CaAu3BiF2 in P4/nmm, #129; DFT-r2SCAN; cell volume per atom 19.3 Å^3/atom
HfGa2 in I41/amd, #141; DFT-r2SCAN; cell volume per atom 17.2 Å^3/atom [measured: volume = 17.36 Å³/atom (diffraction)]
BaMgPb in P4/nmm; DFT-r2SCAN; cell volume per atom 34.2 Å^3/atom
FePb2Sb in C2/m, #12; r²SCAN+rVV10; cell volume per atom 25.3 Å^3/atom
Nb4VN5 in P63/mmc, #194; DFT-r2SCAN; cell volume per atom 10.5 Å^3/atom
GdSI in Pmmn, #59; r²SCAN+rVV10; cell volume per atom 34.9 Å^3/atom
LiGe in R-3m, #166; DFT-r2SCAN; cell volume per atom 18.1 Å^3/atom [measured: LiGe (I41/a): volume = 17.23 Å³/atom (293 K, diffraction)]
Ba2ZrO4 in P21/c, #14; DFT-r2SCAN; cell volume per atom 16.9 Å^3/atom [measured: Ba2ZrO4 (I4/mmm): volume = 17.16 Å³/atom (diffraction)]
HoCCl6 in P-1, #2; r²SCAN+rVV10; cell volume per atom 23.9 Å^3/atom
Fe3Rh5Si2 in R-3m; DFT-r2SCAN; cell volume per atom 13.0 Å^3/atom
TaCO4 in R-3, #148; DFT-r2SCAN; cell volume per atom 15.0 Å^3/atom
bixbyite indium oxide in Ia-3, #206; DFT-HSE06; cell volume per atom 13.0 Å^3/atom [measured: volume = 12.94 Å³/atom (diffraction)]
YCoB2O6 in P212121, #19; r²SCAN+U; cell volume per atom 9.0 Å^3/atom
TaVSbTe6 in C2/c, #15; r²SCAN+rVV10; cell volume per atom 28.9 Å^3/atom
KSb3S6 in C2/c, #15; DFT-r2SCAN; cell volume per atom 28.2 Å^3/atom
BaPdAl2O5 in C2221; DFT-r2SCAN; cell volume per atom 14.6 Å^3/atom
ScGe3As5 in P3m1; r²SCAN+rVV10; cell volume per atom 22.5 Å^3/atom
Mn2Pd in Pmma, #51; DFT-r2SCAN; cell volume per atom 14.7 Å^3/atom
Fe8B15C in P1; DFT-r2SCAN; cell volume per atom 7.1 Å^3/atom
Li4Mn(PO4)P in P-421m, #113; DFT-HSE06; cell volume per atom 11.9 Å^3/atom
Ca2Y3Co5C5 in P42/mmc; DFT-r2SCAN; cell volume per atom 15.7 Å^3/atom
MgScAlSiN4 in Pc, #7; DFT-r2SCAN; cell volume per atom 11.4 Å^3/atom
SrMgIn2O5 in Pnnm, #58; DFT-r2SCAN; cell volume per atom 12.7 Å^3/atom
Ni7B in Pnma; DFT-r2SCAN; cell volume per atom 9.9 Å^3/atom
GeMo2N4 in I-4m2; DFT-r2SCAN; cell volume per atom 10.8 Å^3/atom
Ge3MoO6 in P-31c, #163; r²SCAN+U; cell volume per atom 15.4 Å^3/atom
CuMgV2O6 in P-1, #2; r²SCAN+U; cell volume per atom 11.0 Å^3/atom
CaAl5P3 in Pm, #6; DFT-r2SCAN; cell volume per atom 19.8 Å^3/atom
InHf3N5 in P-1; DFT-r2SCAN; cell volume per atom 13.1 Å^3/atom
ordered In0.75Ga0.25Bi in P-43m, #215; r²SCAN+rVV10; cell volume per atom 36.2 Å^3/atom
BaNi2HfO6 in P1, #1; r²SCAN+U; cell volume per atom 12.1 Å^3/atom
AsF in P21; r²SCAN+rVV10; cell volume per atom 18.2 Å^3/atom